## Mo2B (P-31m)
LDA results
volume: 12.7 Å³/atom
expt.: Mo2B (I4/mcm): volume 12.15 Å³/atom (diffraction)

## ScCo3B2 (P6/mmm), +2% [11-20] uniaxial strain
PBEsol results
volume: 10.0 Å³/atom
expt.: unstrained ScCo3B2 (P6/mmm): volume 10.23 Å³/atom (diffraction)

## PtAl (Pmmn)
r2SCAN results
volume: 14.9 Å³/atom

## BaPt2Cu2 (I4/mmm)
HSE06 results
volume: 20.1 Å³/atom

## HfZrPtTeS5 (Cm)
r²SCAN+rVV10 results
volume: 23.3 Å³/atom

## CsMg4As3 (P4/mmm)
r2SCAN results
volume: 27.0 Å³/atom

## TaAl2W3 (P4/mmm)
PBEsol results
volume: 15.6 Å³/atom

## LaPdMnGe2 (I-4m2), under an applied pressure of 5 GPa
MACE-MPA-0 (machine-learned potential) results
volume: 18.7 Å³/atom

## Lu2BiSbO6 (R3), -0.5% (0001) biaxial strain
MS-B86bl results
volume: 17.2 Å³/atom

## ordered Cs0.5RbK0.5S (P-4m2), +2.4% [100] uniaxial strain
PBEsol+D3(BJ) results
volume: 36.0 Å³/atom

## AgAuCdGeTe4 (I-4)
PBEsol results
volume: 31.1 Å³/atom

## ScPt2Ga4 (R-3m)
SevenNet-0 (machine-learned potential) results
volume: 17.0 Å³/atom

## Ag2SI4 (I4/m)
MACE-MPA-0 (machine-learned potential) results
remark: doubtful: it relaxed to a cell whose proportions differ from the given one's by over 8%
volume: 38.5 Å³/atom

## Ag2YBiTe4 (P2/m)
PET-OMat-S (machine-learned potential) results
volume: 29.7 Å³/atom

## AgGa3 (P4/mmm)
TM results
volume: 16.9 Å³/atom

## ZnGaNO (Pca2_1)
HSE06 results
volume: 11.7 Å³/atom

## LaIr (C2/m)
r2SCAN results
volume: 31.0 Å³/atom

## ordered NbW0.5Mo0.5 (C2/m)
SG4 results
volume: 16.4 Å³/atom

## ordered ZnS0.5Se0.5 (I-42d), +0.5% (110) biaxial strain
r2SCAN results
volume: 21.2 Å³/atom

## NaInSTe (Cc)
sX-LDA results
volume: 30.4 Å³/atom

## PdAg4Sn (C2/m)
r²SCAN+rVV10 results
volume: 17.3 Å³/atom

## Cu2CdSnSSe3 (Cm), +2% [010] uniaxial strain
r2SCAN results
volume: 23.8 Å³/atom

## MgSnBr6 (R-3), +1.5% (0001) biaxial strain
HSE06 results
volume: 29.8 Å³/atom

## Cd5S4Se (R3m), at 8 GPa
HSE06 results
volume: 23.4 Å³/atom